Li2SrCaMgSiN4 [P2_1/m] by HSEsol => volume 11.8 Å³/atom
sodium bismuth niobium oxide Na7Bi2Nb5O21 [R3] by r²SCAN => volume 12.2 Å³/atom
Ba4Zn5As4O3 [I-4m2] by r2SCAN+rVV10 => volume 20.8 Å³/atom
Ba2SrLa2Al2O9 [I4/mmm] by r²SCAN => volume 14.3 Å³/atom
Mg17Ni18RhO36 [C2/m] by r2SCAN+U => volume 9.2 Å³/atom
hexagonal Gd2O3 [P-3m1] by r²SCAN => volume 14.2 Å³/atom [lab value: Gd2O3 (Ia-3): volume = 15.70 Å³/atom (diffraction)]
lanthanum yttrium sulfide LaY2S4 [Cmcm] by r²SCAN => volume 24.1 Å³/atom
zinc titanium oxide Zn2TiO4 [Imma] by HSE06 => volume 10.8 Å³/atom [lab value: Zn2TiO4 (P4322): volume = 10.81 Å³/atom (diffraction)]
ZnB2O4 [I-42d] by r2SCAN+rVV10 => volume 9.1 Å³/atom
titanium tungsten oxide Ti21W2O48 [Amm2] by r2SCAN+U => volume 10.7 Å³/atom
Na4Au2Se [I4/mmm] by r2SCAN+rVV10 => volume 22.8 Å³/atom
Cs2Sr2W3O12 [P213], no spin by r²SCAN => volume 22.5 Å³/atom
Cs2La2Ta3NbO14 [Cmm2] by HSE06 => volume 15.8 Å³/atom
CsBa2Sr(CN2)(N3)F4 [Cmme] by r2SCAN+rVV10 => volume 18.0 Å³/atom
AgMg2ScTe4 [I-42m] by r²SCAN => volume 34.0 Å³/atom
ScZr6TaC8 [Fm-3m] by r²SCAN => volume 12.7 Å³/atom
Li2GdScNb20O32 [P1] by r²SCAN => volume 12.9 Å³/atom
titanium molybdenum gallium germanide TiMoGa2Ge2 [P-1] by r²SCAN => volume 15.4 Å³/atom
zirconium niobium carbide ZrNb2C2 [Fddd] by r²SCAN => volume 13.9 Å³/atom
platinum titanium nitride Pt2Ti13N12 [P-3m1] by r²SCAN => volume 10.2 Å³/atom
rhenium cobalt nitride Re5CoN2 [Pmm2] by r²SCAN => volume 11.8 Å³/atom
Cs2Li2SeS [P2_1/m] by HSE06 => volume 31.9 Å³/atom
Bi2ThO4Te [P4/mmm] by HSE06 => volume 18.1 Å³/atom
Sc5GeS5 [C2/m] by r²SCAN => volume 19.9 Å³/atom
Au-In compound AuIn [P6_3/mmc] by r²SCAN => volume 22.3 Å³/atom
half-Heusler ErNiSb [F-43m] by r2SCAN+rVV10 => volume 20.3 Å³/atom [lab value: volume = 20.55 Å³/atom (diffraction)]
MoGa32Sn7Sb16Te8 [P-42m] by r2SCAN+rVV10 => volume 28.9 Å³/atom
ScTa2O5N [P2_1/c] by HSE06 => volume 10.7 Å³/atom
niobium oxide NbO2 [I4_1/amd] by r²SCAN => volume 11.8 Å³/atom [lab value: NbO2 (I41/a): volume = 11.71 Å³/atom (diffraction)]
zirconium nitride Zr5N6 [C2/m] by r²SCAN => volume 12.9 Å³/atom
LaSc2GaN4 [I-42m] by r²SCAN => volume 14.4 Å³/atom
Na2Mg2NiGa4Al18Ti2O41 [C2/m] by r²SCAN => volume 10.0 Å³/atom